Crystal	Space group	System	lab value	Method	Calculated band-gap energy [eV]
orthorhombic TaSe2	Fmm2	+2% biaxial strain in the (010) plane, other dimensions held	unstrained TaSe2 (P63/mmc): band gap 0 eV (a metal, no gap)	HSEsol+SOC	0.00